Computed values

- BiAsSeTe2 [R3m]: PBE (remark: doubtful: it includes the strain energy of another functional's geometry) enthalpy of formation -0.1 eV/atom
- Mg4SiGe (101) [P4/mmm], thickness t = 10.9 Å: LDA computed band gap 0.4 eV
- InAl2N3, film with its surfaces parallel to the (11-20) planes, with a thickness of about 10 Å, orientation given in the ordered crystal's own axes: HSE06@PBE valence band maximum below the vacuum level 6.0 eV
- GdYSb2 [R-3m], zirconium substituting for gadolinium, 1 of 7 replaced: PBE (remark: doubtful) substitutional energy 1.1 eV
- alpha-GaTe: PBE+D4 computed direct band gap 0.781 eV [expt.: band gap 1.69 eV (298 K)]
- Bi2O2Se [I4/mmm]: PBE average volume per atom 19 A^3/atom [expt.: volume 18.49 Å³/atom (diffraction)]
- C49 TiSi2 (001) [Cmcm], thickness t = 8.9 Å: PBE DOS near E_F (about ±0.2 eV) 0.346 states/eV per atom
- wurtzite ZnSe [P63mc], neutral vacant selenium site, Se-rich limit, 36-atom supercell: PBEsol E_form 3.5 eV